First-principles data

Y6Ge3Se2S (C2/m, no. 12) | TPSS (remark: doubtful: it includes the strain energy of another functional's geometry) | heat of formation -1.53 eV atom⁻¹
Sc3Ru2Tl (P4/mmm, no. 123) | rSCAN (remark: doubtful: it includes the strain energy of another functional's geometry) | heat of formation -0.60 eV atom⁻¹
C2H2O4 (P21/c), at 2 GPa | DD-PBE0 | calculated energy band gap 7.09 eV
CaZnN (P42/mmc) | hybrid DFT (HSE06) | cell volume per atom 16.6 A^3/atom
LaCuAuGe2 (F222, no. 22) | TM | density of states within about 0.4 eV of the Fermi energy 0.271 states/eV per atom
ordered Cs0.5K0.5CaP (P4mm, no. 99) | PET-OMAD-S+D3(BJ) (machine-learned potential) | lowest zone-centre optic mode frequency (negative when imaginary) 56.29 cm⁻¹
Cd4LaY (F-43m, no. 216) | r2SCAN+SOC | density of states within about 0.2 eV of the Fermi energy 0.714 states/eV per atom
orthorhombic BaF2 | PET-OMAD-S (machine-learned potential) (remark: without LO-TO splitting) | maximum zone-center phonon frequency (no LO-TO splitting) 327 cm⁻¹; vs expt.: BaF2 (fluorite, Fm-3m): highest zone-centre phonon = 240.9 cm⁻¹ (single crystal, 300 K, Raman spectroscopy)